{"compound": "monoclinic Ti4SnS10", "space_group": "C2/m", "system": "+3.6% (001) biaxial strain", "method": "B3LYP", "computed smallest direct gap [eV]": 1.504}
{"compound": "trigonal ScInAlN3", "space_group": "P3m1", "method": "LAK", "computed smallest direct gap [eV]": 1.603}
{"compound": "C8H10N2O6", "space_group": "P1", "system": "at 3 GPa", "method": "GW (G0W0 from HSE06)", "computed smallest direct gap [eV]": 5.577}
{"compound": "PbMgSe2", "space_group": "Pmc21", "system": "on the lattice of PbCdSe2", "method": "SCAN0", "computed smallest direct gap [eV]": 3.487, "median energy of the optical transitions [eV]": 6.042}
{"compound": "BaIn2O4", "space_group": "P21/m", "system": "+0.8% biaxial strain in the (100) plane", "measured": "unstrained BaIn2O4 (monoclinic, P21/c): band gap 2.8 eV (powder, diffuse reflectance)", "method": "TPSSh", "computed smallest direct gap [eV]": 3.266}
{"compound": "rhombohedral InGa6P4As3", "space_group": "R3m", "method": "r²SCAN+rVV10", "computed smallest direct gap [eV]": 1.220}
{"compound": "monoclinic ScKS2O8", "space_group": "C2/m", "system": "with the lattice vectors of ScAgS2O8", "method": "HSE06", "computed smallest direct gap [eV]": 6.376, "median energy of the optical transitions [eV]": 14.39}
{"compound": "rhombohedral Rb3TeO3F3", "space_group": "R3", "method": "r²SCAN+D3(BJ)", "computed smallest direct gap [eV]": 3.444}
{"compound": "C22H14N2O2S", "space_group": "C2/c", "system": "+0.8% biaxial strain in the (100) plane", "method": "HSE06+D3(BJ)", "computed smallest direct gap [eV]": 2.465}
{"compound": "cubic trihafnium tetranitride", "space_group": "I-43d", "measured": "band gap 2.05 eV (soft X-ray absorption and emission spectroscopy)", "method": "QSGW", "computed smallest direct gap [eV]": 2.057}
{"compound": "orthorhombic GaBAs2", "space_group": "Pmc21", "method": "vdW-DF3-opt2", "computed smallest direct gap [eV]": 0.331}
{"compound": "trigonal Ga5AlB2N8", "space_group": "P3m1", "method": "CAM-B3LYP", "computed smallest direct gap [eV]": 7.193}